CdMgS$_3$Zn (space group Imm2, No. 44) was studied in DFT-PBEsol, where its mean atomic volume equals 22.1 Å3/atom.

Within DFT (r2SCAN), La$_2$MnO$_4$ (space group I4/mmm, No. 139) (remark: not the ground state) is found to have a mean atomic volume of 14.8 Å3/atom.

Sn3GeSi6 (space group R3m) was studied in PET-MAD-S 1.6+D3(BJ) (machine-learned potential), where its mean atomic volume equals 24.3 Å3/atom.

Within DFT (r2SCAN), Mg$_3$BN$_3$ (magnesium boron nitride) (space group P6$_3$/mmc, No. 194) (biaxial ε$_∥$ = -2%, (0001) plane) is found to have a mean atomic volume of 12.0 Å3/atom. In experiments on unstrained Mg3BN3 (P63/mmc), the volume is 12.46 Å³/atom (diffraction).